DFT results

With DFT-PBEsol, we obtain for CuSnAl (Fmmm) a volume of 17 Å³ per atom. Calculations on monoclinic HfO2 (P21/c, No. 14) with DFT-PBEsol yield a density of 10.33 g/cm³, a mean distance to the nearest neighbour of 2.062 Å, a lattice constant a of 5.075 Å, a lattice constant b of 5.154 Å, a lattice constant c of 5.249 Å and a β of the conventional cell of 99.57 °. When HfO2 (P21/c) is measured, the density is 10.3 g/cm³ (monoclinic, powder) and a = 5.117, b = 5.175, c = 5.291 Å (on the paper's own axes). With TPSS, we obtain for willemite-II Si3N4 (I-43d, No. 220) (P = 12 GPa) a volume of 9 Å³ per atom. Measurements on Si3N4 (P63/m) at ambient pressure find a volume of 10.40 Å³/atom (295 K, diffraction). Calculations on TaWMoS6 (P3m1, No. 156) (-0.75% (0001) biaxial strain) with DFT-r2SCAN yield a density of states within about 0.2 eV of the Fermi level of 0.252 states/eV per atom.